With rSCAN, we obtain for Ga2 Rh1 (Fm3̄m) a cell volume per atom of 16.6 A^3/atom.
Calculations on Ge2 Ir1 La1 Mg1 (I4̄m2) (+3.6% axial strain in the [001] direction) with r²SCAN yield a cell volume per atom of 20.0 A^3/atom.
In the lab, C7H5Br2NO2 (P-1) shows a volume of 12.35 Å³/atom (293 K, diffraction). Calculations on C₇H₅Br₂NO₂ (P1̄) with r2SCAN+rVV10 yield a cell volume per atom of 11.8 A^3/atom.
Calculations on In3 Pt2 (P3̄m1) (-2% axial strain in the [112̄0] direction) with SevenNet-0 (machine-learned potential) yield a cell volume per atom of 20.8 A^3/atom.
Experiment gives C10H4O2S4 (P-1) a volume of 12.97 Å³/atom (173 K, diffraction). Calculations on C₁₀H₄O₂S₄ (P1̄) with HSE06+D3 yield a cell volume per atom of 13.4 A^3/atom.
Calculations on Al2 Ga1 Zr1 (P4/mmm) with vdW-DF2 yield a cell volume per atom of 18.3 A^3/atom.
With r²SCAN, we obtain for Al3 Ru5 (Cmmm) a cell volume per atom of 13.6 A^3/atom.
With r²SCAN, we obtain for Cr1 Mn2 Si1 (I4/mmm) (remark: doubtful: it relaxed to a cell whose proportions differ from the given one's by over 8%) a cell volume per atom of 12.1 A^3/atom.
With r²SCAN, we obtain for Au2 Sb2 Sn1 (P3m1) a cell volume per atom of 25.0 A^3/atom.
With GGA-PBEsol, we obtain for La1 Si2 Sr1 Zn2 (P3̄m1) a cell volume per atom of 22.4 A^3/atom.
With PET-OMat-S (machine-learned potential), we obtain for Nb5Pt (C2/m) a cell volume per atom of 17.8 A^3/atom.
With GGA-PBEsol, we obtain for BaCaZnSe3 (P1) (P1 order with 67% unlike pairs) a cell volume per atom of 27.6 A^3/atom.